DFT results

Calculations on AlB5P6 in P-62m, hexagonal with LDA (remark: doubtful) yield a density of states N(E) averaged over approximately EF ± 0.4 eV of 0.064 states/eV per atom. With rVV10, we obtain for FeGa4 in Im-3m, cubic (remark: doubtful) a density of states N(E) averaged over approximately EF ± 0.4 eV of 0.784 states/eV per atom. With PBE+D3(BJ), we obtain for NbVReWS8 in Pmm2, orthorhombic a density of states N(E) averaged over approximately EF ± 0.4 eV of 0.519 states/eV per atom. With LDA, we obtain for Pt2NiCu9 in P4/mmm, tetragonal (remark: doubtful) a density of states N(E) averaged over approximately EF ± 0.4 eV of 0.480 states/eV per atom. With PBE, we obtain for Fe2NiB3 in Cmcm, orthorhombic ((001) biaxial strain, ε∥ = -4.5%, ε⊥ = 0) a density of states N(E) averaged over approximately EF ± 0.4 eV of 0.478 states/eV per atom, a spin polarization around the Fermi energy of -9.87 %, a maximum spin magnetic moment on a single atom of 0.435 Bohr magnetons, a strain energy Es of 69.92 meV atom⁻¹ and an avg. in-plane stress (+ = tension) of -35.12 GPa. With PBE, we obtain for Be2Mn in P63/mmc (+1.6% biaxial strain in the (0001) plane) a density of states N(E) averaged over approximately EF ± 0.4 eV of 0.690 states/eV per atom, a strain energy Es of 5.675 meV atom⁻¹ and an avg. in-plane stress (+ = tension) of 6.738 GPa. With LDA, we obtain for PdCrO2 in C2/m, monoclinic (uniaxial ε_[010] = +3%, ε⊥ = 0) (remark: doubtful: the average over energy may be far from the value at the Fermi level itself, and can even change the other way) a density of states N(E) averaged over approximately EF ± 0.4 eV of 0.396 states/eV per atom. Calculations on Si3CGe2 in Cm, monoclinic with PBEsol yield a density of states N(E) averaged over approximately EF ± 0.4 eV of 0.153 states/eV per atom. With PBEsol, we obtain for Ru2Si in Pnma, orthorhombic a density of states N(E) averaged over approximately EF ± 0.4 eV of 0.777 states/eV per atom. Calculations on TiTaAl2 in P3m1, trigonal ((0001) biaxial strain, ε∥ = +2.4%, ε⊥ = 0) with PBE (remark: doubtful: the average over energy may be far from the value at the Fermi level itself, and can even change the other way) yield a density of states N(E) averaged over approximately EF ± 0.4 eV of 0.863 states/eV per atom. With PBEsol, we obtain for Ti8Al4CN3 in P-3m1, trigonal (under biaxial strain of +1% in the (0001) plane) a density of states N(E) averaged over approximately EF ± 0.4 eV of 0.446 states/eV per atom, a strain energy Es of 2.533 meV atom⁻¹ and an avg. in-plane stress (+ = tension) of 3.136 GPa. Calculations on NbCo6Ge3Si3 in P6mm, hexagonal (under +1.5% shear between [0001] and [1-100]) with PBEsol yield a density of states N(E) averaged over approximately EF ± 0.4 eV of 0.680 states/eV per atom, a strain energy Es of 0.943 meV atom⁻¹ and a σ_shear of 1.669 GPa. Calculations on Nb2CN in Pmmm, orthorhombic (P4/mmm ordering) with PBEsol yield a density of states N(E) averaged over approximately EF ± 0.4 eV of 0.444 states/eV per atom and a total-energy difference E − E(ordered Pmm2) of 10.78 meV atom⁻¹. Calculations on YSc2As3 in P4/mmm, tetragonal with r2SCAN yield a density of states N(E) averaged over approximately EF ± 0.4 eV of 0.097 states/eV per atom. Calculations on NbTi3Si8 in Pmm2, orthorhombic with SCAN yield a density of states N(E) averaged over approximately EF ± 0.4 eV of 0.297 states/eV per atom. With PBE+D3(BJ), we obtain for WTaS3Se in Cm a density of states N(E) averaged over approximately EF ± 0.4 eV of 0.411 states/eV per atom. Calculations on Y2CoIn8 in P4/mmm, tetragonal with LDA yield a density of states N(E) averaged over approximately EF ± 0.4 eV of 0.461 states/eV per atom. Calculations on TiW2MoS8 in Pmm2, orthorhombic with PBE+D3(BJ) yield a density of states N(E) averaged over approximately EF ± 0.4 eV of 0.274 states/eV per atom. With PBE+D3(BJ), we obtain for FeSbS4 in Cm, monoclinic (under +6.75% shear between [010] and [001]) a density of states N(E) averaged over approximately EF ± 0.4 eV of 0.752 states/eV per atom, a maximum spin magnetic moment on a single atom of 1.846 Bohr magnetons, a strain energy Es of 1.660 meV atom⁻¹ and a σ_shear of 0.319 GPa. With PBE, we obtain for Hf6CN5 in C2/m (-0.8% uniaxial strain along [100]) a density of states N(E) averaged over approximately EF ± 0.4 eV of 0.267 states/eV per atom, a strain energy Es of 1.235 meV atom⁻¹ and a tension-positive uniaxial stress of -4.081 GPa. With PBEsol, we obtain for Sr3NbHf2O9 in P4/mmm, tetragonal (remark: doubtful) a density of states N(E) averaged over approximately EF ± 0.4 eV of 0.153 states/eV per atom. With LDA, we obtain for InB5N3P3 in P3m1, trigonal a density of states N(E) averaged over approximately EF ± 0.4 eV of 0.250 states/eV per atom. With LAK, we obtain for HfZrTi2Si8 in C222, orthorhombic a density of states N(E) averaged over approximately EF ± 0.4 eV of 0.307 states/eV per atom. With PBE, we obtain for ordered Pt2Ge0.5Si0.5 in Pmn21, orthorhombic a density of states N(E) averaged over approximately EF ± 0.4 eV of 0.207 states/eV per atom. Calculations on Co2TiRuSi8 in Pmm2, orthorhombic (keeping the Co2NiRuSi8 lattice) with r2SCAN yield a density of states N(E) averaged over approximately EF ± 0.4 eV of 0.342 states/eV per atom. With PBEsol, we obtain for ReCrO4 in Immm, orthorhombic (uniaxial [001] strain of +2.25%) a density of states N(E) averaged over approximately EF ± 0.4 eV of 0.327 states/eV per atom, a spin polarization around the Fermi energy of -9.54 % and a maximum spin magnetic moment on a single atom of 2.746 Bohr magnetons. When unstrained ReCrO4 (C2/m) is measured, the ordered moment is 1.91 μB (for Cr, 2 K, neutron powder diffraction). With PBE, we obtain for HfWCo2Si2 in Pmc21 a density of states N(E) averaged over approximately EF ± 0.4 eV of 0.525 states/eV per atom. With r2SCAN+rVV10, we obtain for SnZrGe2Se8 in Pmm2 (at 2 GPa) a density of states N(E) averaged over approximately EF ± 0.4 eV of 0.395 states/eV per atom. Calculations on ZrTaTi2Si4 in Cmmm with PBEsol yield a density of states N(E) averaged over approximately EF ± 0.4 eV of 0.568 states/eV per atom and a total-energy difference E − E(ordered Pmmm) of -3.344 meV atom⁻¹. Calculations on Fe7CoPdNi5 in P4mm, tetragonal (under biaxial strain of -1.5% in the (001) plane) with rSCAN yield a density of states N(E) averaged over approximately EF ± 0.4 eV of 0.624 states/eV per atom, a spin polarization around the Fermi energy of -58.09 % and a maximum spin magnetic moment on a single atom of 2.918 Bohr magnetons. Calculations on Ni6MoSi6 in P6/mmm with PBE (remark: doubtful) yield a density of states N(E) averaged over approximately EF ± 0.4 eV of 0.431 states/eV per atom. With rSCAN, we obtain for Hf3Al3C5 in P63/mmc, hexagonal (under biaxial strain of +1% in the (0001) plane) a density of states N(E) averaged over approximately EF ± 0.4 eV of 0.078 states/eV per atom.